DFT results

[PBE+D3(BJ)] tungsten(IV) telluride (Pmn21), two-dimensional (2D) nanosheet, 2-layer (remark: doubtful: the result may have an error that comes from the set-up or the analysis): work function = 4.4 eV; vs experiment: WTe2 (Pmn21): work function 4.9 eV ((001) face, laser ARPES)
[SevenNet-0 (machine-learned potential)] Ga2PSb (R3m): volume = 25 Å³/atom
[PBE] CdZnSSe (P3m1), neutral Se vacancy (V_Se) (next to 3 Cd and 1 Zn), vs. pure elements, 32 atoms/cell: defect formation energy = 2.0 eV
[PBE] zinc-blende gallium monophosphide, Cd replacing Ga (Cd_Ga), site fraction 1/16: lattice constant a = 5.527 Å, mean distance from the doped site to its 4 nearest neighbours = 2.520 Å, change in volume per atom = 1.279 %
[HSE06@PBE] low cristobalite (silicon(IV) oxide), (001)-oriented surface, 8.6 Å thin film: computed smallest direct gap = 5.696 eV; vs experiment: bulk SiO2 (P42/mnm): optical gap 8.75 eV (single crystal, 290 K, optical absorption threshold)
[LDA] Cd2Zn2Te3Se (R3m) (remark: doubtful: the cell and its end members may not have kept one structure): energy of mixing from CdZnSe2 and CdZnTe2 in the R3m structure = 0.586 meV/atom
[r2SCAN] Hf4S3Se5, sheet: electron affinity = 5.0 eV
[WC] Mg2GeSiN4 (Pc) (remark: doubtful: it includes the strain energy of another functional's geometry): energy of formation = -1.0 eV/atom
[r2SCAN] HfWO5 (Pm), N replacing O (N_O) (site 4 of 5), x_N = 5%: density of states within about 0.4 eV of the Fermi level = 0.120 states/eV per atom
[PBE] C15 MgZn2 (Fd-3m), neutral Mg vacancy, 24-atom cell, Mg-rich: defect formation energy = 1.0 eV
[PBEsol] Zr3TaAl2C2 (P3m1), B replacing C (B_C) (next to 6 Zr), site fraction 1/8: substitution energy = 1.5 eV
[PBE] In2AsSb (P3m1): lattice constant a = 4.522 Å, lattice constant c = 7.441 Å, density = 5.372 g/cm³, mean distance to the nearest neighbour = 2.732 Å, shortest distance between two atoms = 2.687 Å
[r2SCAN] PdPt5GeSi5 (P4mm), neutral Si vacancy (V_Si) (site 3 of 5), vs. pure elements, 48 atoms/cell: defect formation energy = 0.4 eV
[PBE] GeSi3O8 (Cmmm), neutral Si vacancy (V_Si) (site 1 of 2), periodic cell with 24 atoms (remark: doubtful: the moment doesn't fit the electron count, so bands are partly filled on this k-mesh): net spin moment of the cell = 3.656 μB, largest spin moment on one atom = 0.415 μB
[PBEsol] KRbSn2O3 (R-3m), In substituting for Sn, 1 in 8: lattice constant a = 6.075 Å, lattice constant c = 14.64 Å, mean distance from the doped site to its 3 nearest neighbours = 2.100 Å, change in volume per atom = 0.859 %
[LDA] SnSiO4 (C2): volume = 17 Å³/atom
[PBE] Mo3Se4S2, sheet: electron affinity = 4.0 eV
[PW91] (0001)-oriented hexagonal trilithium antimonide surface, 12.5 Å thin film (remark: doubtful: it includes the strain energy of another functional's geometry): surface energy = 0.4 J/m2
[r2SCAN] Cu3TaSeS3 (R3m): mean electron mass = 1.16 m_e
[r2SCANh] HgTe (P3221), Se substituting for Te, 1 in 12: computed widest gap near the Fermi level = 1.476 eV, computed gap between filled and empty levels = 1.476 eV; vs experiment: undoped HgTe (phase not stated): band gap 0.0 eV (zero-gap material)
[SevenNet-l3i5+D3(BJ) (machine-learned potential)] CdO (P42/mnm), F substituting for O, 1 in 16: substitution energy = -1.3 eV
[PBEsol] (001)-oriented palladium diselenide surface (Pa-3), 9.4 Å thin film: work function = 4.8 eV; vs experiment: PdSe2 (puckered pentagonal layered, Pbca): work function 4.88 eV (film, 20 layers, Kelvin probe force microscopy)
[PBE] Au2InSnSb2 (R3m), (11-20) surface, 4.8 Å film: surface energy = 0.3 J/m2
[r2SCAN+D3(BJ)] Al8Se5S3 (P3m1), Zn replacing Al (Zn_Al) (site 5 of 8), site fraction 1/24 (remark: doubtful): net spin moment of the cell = 0.125 μB, largest spin moment on one atom = 0.014 μB
[LDA] aluminium nitride, two-dimensional (2D) nanosheet: ionization energy = 5.6 eV
[PBEsol] (001)-oriented WGeSi surface (C2/m), 18.3 Å thin film (remark: doubtful: it includes the strain energy of another functional's geometry): surface energy = 1.6 J/m2
[PBE] manganese thiochromite (I41/amd): lattice constant a = 7.102 Å, lattice constant c = 10.04 Å
[PBEsol] MgAlB4 (Immm), (100) surface, 4.6 Å film: computed band gap = 0.0 eV; vs experiment: bulk MgAlB4 (phase not stated): band gap 0 eV (a metal, no gap)
[LDA (VWN)] palladium (Fm-3m): density of states within about 0.2 eV of the Fermi level = 2.119 states/eV per atom, mean Fermi velocity = 2.971 10⁵ m/s
[PBE] (10-10)-oriented NiPt surface (R-3m), 4.7 Å thin film: density of states within about 0.2 eV of the Fermi level = 1.801 states/eV per atom, spin polarisation near the Fermi level = -61.81 %, largest spin moment on one atom = 0.899 μB
[LDA] (001)-oriented epsilon-dititanium nitride surface (P42/mnm), 7.5 Å thin film: density of states within about 0.2 eV of the Fermi level = 0.945 states/eV per atom
[PBE+D3(BJ)] Sn2S3Te (P3m1): lattice constant a = 3.746 Å, lattice constant c = 12.11 Å